DFT results

According to PET-OMat-S (machine-learned potential), SnSrSe$_{2}$ (R$\bar{3}$m, no. 166) has an average volume per atom of 30.0 Å³/atom.
According to MACE-MPA-0 (machine-learned potential), InZr$_{2}$C MAX phase (P6$_{3}$/mmc, no. 194) has an average volume per atom of 18.4 Å³/atom.
According to PBEsol, CdSrS$_{2}$O$_{8}$ (Amm2, no. 38) has an average volume per atom of 13.3 Å³/atom.
At the PBEsol level, Cu$_{3}$N (P6$_{3}$22, no. 182) shows an average volume per atom of 10.8 Å³/atom. In the lab, Cu3N (Pm-3m) shows a volume of 13.87 Å³/atom (diffraction).